Calculated properties

| Crystal | Symmetry | Case | Method | Remark | Result | expt. |
|---|---|---|---|---|---|---|
| Li₄Be₄AsP₃ | Imm2 | - | PET-MAD-S 1.6 (machine-learned potential) | without LO-TO splitting | highest-frequency Γ mode without LO–TO splitting 709 cm^-1 | - |
| NbRuCu₄ | F-43m | - | MACE-MPA-0 (machine-learned potential) | - | minimum optical phonon frequency ω_min at the Γ point (imaginary modes negative) 95.00 cm^-1 | - |
| B₅PAs₃Sb | R3m | - | PET-OMat-S+D3(BJ) (machine-learned potential) | - | B_0 130 GPa | - |
| MgBe₂P₂ | P-3m1 | - | WC | doubtful: it includes the strain energy of another functional's geometry | formation energy from the elements -0.52 eV per atom | - |
| YSc₂In₃N₆ | P-3m1 | - | r2SCAN+rVV10 | - | harmonic mean of the directional hole effective masses 0.437 m_0 | - |
| VMo | Pm-3m | - | LDA | - | electronic density of states near the Fermi level (within about 0.4 eV) 0.771 states/eV per atom; isotropic shear modulus μ (Hill approximation) 82.69 GPa; Hill-averaged Young's modulus 224.1 GPa; highest Gamma-point phonon wavenumber of the calculated cell 306.1 cm^-1; mixing enthalpy (reference states: Mo and V, both in space group Im-3m) -131.0 meV atom⁻¹; Poisson's ratio (Voigt–Reuss–Hill average) 0.355 | - |
| Sr₅Se₃STe | Cm | - | r²SCAN | doubtful | CBM effective mass 0.39 m_0 | - |
| Ba2LaAsO6 | Fm-3m | - | PET-OMat-S (machine-learned potential) | - | average volume per atom 15.3 Å³ per atom | - |
| InGaSTe | P-3m1 | - | r2SCAN+rVV10 | doubtful: it includes the strain energy of another functional's geometry | formation energy from the elements -0.46 eV per atom | - |
| Y₂Ga₃N₅ | Imm2 | - | GGA-PBEsol | - | formation energy from the elements -0.90 eV per atom | - |
| MgSbSe2I | C2/m | +0.8% uniaxial strain along [100] | r²SCAN | without LO-TO splitting | highest-frequency Γ mode without LO–TO splitting 261 cm^-1 | - |
| orthorhombic lanthanum yttriate | Pnma | under an applied pressure of 6 GPa | r2SCAN+D3(BJ)-ATM | without LO-TO splitting | highest-frequency Γ mode without LO–TO splitting 644 cm^-1 | - |
| wurtzite zinc monoxide | P6₃mc | - | HSE | - | calculated electronic band gap 2.51 eV | band gap = 3.37 eV (wurtzite) |
| SeOF2 | P1 | at 1 GPa | HSE06+D3(BJ) | - | calculated min. direct gap 6.072 eV | - |
| CaNa2S2 | P-3m1 | - | r2SCAN+rVV10 | - | CBM effective mass 0.31 m_0 | - |
| B2PSb | R3m | +3% biaxial strain in the (11-20) plane | PBEsol on HSE06 bands+SOC | doubtful | 300 K hole mobility μ_p, avg. over crystal directions 2115 cm² V⁻¹ s⁻¹; mean in-plane hole mobility at 300 K (plane of strain) 1282 cm² V⁻¹ s⁻¹; mobility of holes along the normal to the strained plane at T = 300 K 3781 cm² V⁻¹ s⁻¹ | - |
| Fe₂Al | I4/mcm | - | GGA-PBEsol | - | electronic density of states near the Fermi level (within about 0.2 eV) 0.777 states/eV per atom; spin polarization P close to the Fermi level -38.82 %; maximum atom-resolved spin moment 2.175 μ_B | - |
| NaGaSSe | I2₁2₁2₁ | - | HISS | - | CBM effective mass 0.26 m_0 | - |
| carborundum | Cmmm | - | PBEsol+D3(BJ) | doubtful: the k-mesh, or the interpolation on it, may be too coarse; without LO-TO splitting | highest-frequency Γ mode without LO–TO splitting 1451 cm^-1 | SiC (3-layer polytype, F-43m): highest zone-centre phonon = 795 cm⁻¹ (Raman) |
| Mg₂SeTe | I-42d | +1.5% (100) biaxial strain | r²SCAN | - | lattice parameter c 12.54 Å; crystallographic density D_x 3.534 g/cc; mean NN distance 2.645 Å; smallest first-neighbour distance of selenium 2.595 Å; maximum first-shell Se–neighbour separation r_max 2.599 Å; strain perpendicular to the (100) plane -2.080 % | - |
| Ca₂SiGe₃O₁₀ | P-1 | - | MACE-MPA-0+D3(BJ) (machine-learned potential) | - | isotropic shear modulus μ (Hill approximation) 66.07 GPa; Hill-averaged Young's modulus 170.3 GPa; highest Gamma-point phonon wavenumber of the calculated cell 846.5 cm^-1; ΔE_mix vs. C2/c CaGe₂O₅ and C2/c CaSi₂O₅ 25.59 meV atom⁻¹; Poisson's ratio (Voigt–Reuss–Hill average) 0.289; polycrystalline longitudinal sound velocity 7.011 km s⁻¹ | - |
| Mo₄WRu | P4/mmm | - | OFR2 | doubtful: it includes the strain energy of another functional's geometry | formation energy from the elements 0.11 eV per atom | - |
| Mg₂Cd₄SeSTe₄ | Cm | - | HSE | - | calculated electronic band gap 1.63 eV | - |
| CdIrF₆ | R-3 | - | HISS | without LO-TO splitting | highest-frequency Γ mode without LO–TO splitting 677 cm^-1 | - |